Computed values

Compound & Symmetry & Case & Functional & Remark & Top optical phonon [cm-1] & experiment \\
\hline
Cd3Be2S3Te2 & I-4m2, tetragonal & - & r2SCAN & without LO-TO splitting & 491 & - \\
Pd9Ni2Au & P4/mmm, tetragonal & - & PET-OMat-S (machine-learned potential) & without LO-TO splitting & 216 & - \\
wurtzite InN & P63mc & +0.75% biaxial strain in the (0001) plane & r2SCAN & without LO-TO splitting & 566 & InN (F-43m): highest zone-centre phonon 457 cm⁻¹ (film, Raman scattering) \\
ordered Ge0.75Si0.25 & P2_1/m, monoclinic & -2% (001) biaxial strain & LDA & without LO-TO splitting & 494 & - \\
Sb3GaS4Te2 & Cm, monoclinic & - & PET-OMAD-S (machine-learned potential) & without LO-TO splitting & 352 & - \\
CoAu7 & I4/mmm, tetragonal & - & PET-OMat-S (machine-learned potential) & not the ground state; without LO-TO splitting & 148 & - \\
K2PdF6 & Fm-3m, cubic & - & PBEsol & without LO-TO splitting & 604 & - \\
Mn2Fe5Co3 & P2/m, monoclinic & - & MEAM (force field) & without LO-TO splitting & 374 & - \\
C3H6S & P21/c & - & r²SCAN+D3(BJ) & without LO-TO splitting & 3115 & - \\
Ag2ZnSnSeTe3 & Cm, monoclinic & - & MACE-MPA-0 (machine-learned potential) & without LO-TO splitting & 177 & - \\
Hf2ReMn3 & R-3m, rhombohedral & - & PBEsol & without LO-TO splitting & 341 & - \\
Mg2Fe3Ge & R-3m, rhombohedral & - & PET-OMat-S (machine-learned potential) & without LO-TO splitting & 315 & - \\
PoSe2 & R-3m, rhombohedral & - & rev-vdW-DF2 & without LO-TO splitting & 191 & - \\
Co2PtCu8 & C2/m, monoclinic & - & MACE-MPA-0 (machine-learned potential) & without LO-TO splitting & 223 & - \\
Sr3MnO & Pm-3m, cubic & - & PBEsol & without LO-TO splitting & 216 & - \\
FrMnSb & P4/nmm, tetragonal & - & PBEsol & without LO-TO splitting & 192 & - \\
V2CoIrSi2 & P-4m2 & - & PBEsol & without LO-TO splitting & 414 & - \\
TiCo2CuAl2 & Amm2, orthorhombic & - & EAM (force field) & doubtful: it relaxed to a cell whose proportions differ from the given one's by over 8%; without LO-TO splitting & 303 & - \\
C24H12 & P21/c & at 3 GPa & PET-OMAD-S+D3(BJ) (machine-learned potential) & without LO-TO splitting & 3152 & - \\
NiAgPd2In2 & P3m1, trigonal & - & PBEsol & without LO-TO splitting & 195 & - \\
BaHSeI & P63mc & - & SevenNet-0 (machine-learned potential) & without LO-TO splitting & 2462 & - \\
galena (PbS) & Fm-3m & - & PBEsol & without LO-TO splitting & 72 & highest zone-centre phonon 65 cm⁻¹ (at 300 K) \\
Pd8Cu & I4/mmm, tetragonal & - & MACE-MPA-0 (machine-learned potential) & without LO-TO splitting & 184 & - \\
Mn2AlGa & P4/mmm & - & SevenNet-0 (machine-learned potential) & without LO-TO splitting & 301 & - \\
FeNi6 & R-3m, rhombohedral & - & EAM (force field) & without LO-TO splitting & 311 & - \\
CaCd2AsSb & P3m1, trigonal & - & PBEsol & without LO-TO splitting & 173 & - \\
Mg2TiAl & P4/mmm, tetragonal & - & SG4 & without LO-TO splitting & 327 & - \\
GaBPAs & R3m, rhombohedral & (0001)-plane biaxial strain: +2.4%, cell clamped out of plane & PET-MAD-S 1.6 (machine-learned potential) & without LO-TO splitting & 684 & - \\
Ca4Ir2RhPtN4 & Fmmm, orthorhombic & - & PET-OMat-S (machine-learned potential) & without LO-TO splitting & 918 & - \\
La2Ir3CuZn4 & P-4m2, tetragonal & - & PET-OMat-S (machine-learned potential) & without LO-TO splitting & 225 & - \\
Tl3AsS3 & R3m & -0.8% biaxial strain in the (0001) plane & PBEsol & without LO-TO splitting & 343 & unstrained Tl3AsS3 (R3m): highest zone-centre phonon 357 cm⁻¹ (powder, 77 K, infrared absorption) \\
MgLaAu2Zn2 & C2/m & - & SevenNet-l3i5 (machine-learned potential) & without LO-TO splitting & 201 & - \\